DFT results

Cu2PS4 (space group I-42m, tetragonal) (+1.2% (001) biaxial strain) was studied in r2SCAN meta-GGA, where its softest optical mode frequency at q = 0 (negative if unstable) equals 86.34 1/cm.
Within HSE06 hybrid DFT, RhKSe2 (space group R3m, rhombohedral) (+1.5% (0001) biaxial strain) is found to have a strain along the (0001) plane normal of -1.141 %.
YZrZn4 (space group F-43m) was studied in HSE06 hybrid DFT, where its mean atomic volume equals 18.1 Å³ per atom.
CF5NS2 (space group P-1, triclinic) (under an applied pressure of 1 GPa) was studied in rVV10, where its mean atomic volume equals 13.8 Å³ per atom. In the lab, CF5NS2 (P-1) at ambient pressure shows a volume of 15.72 Å³/atom (diffraction).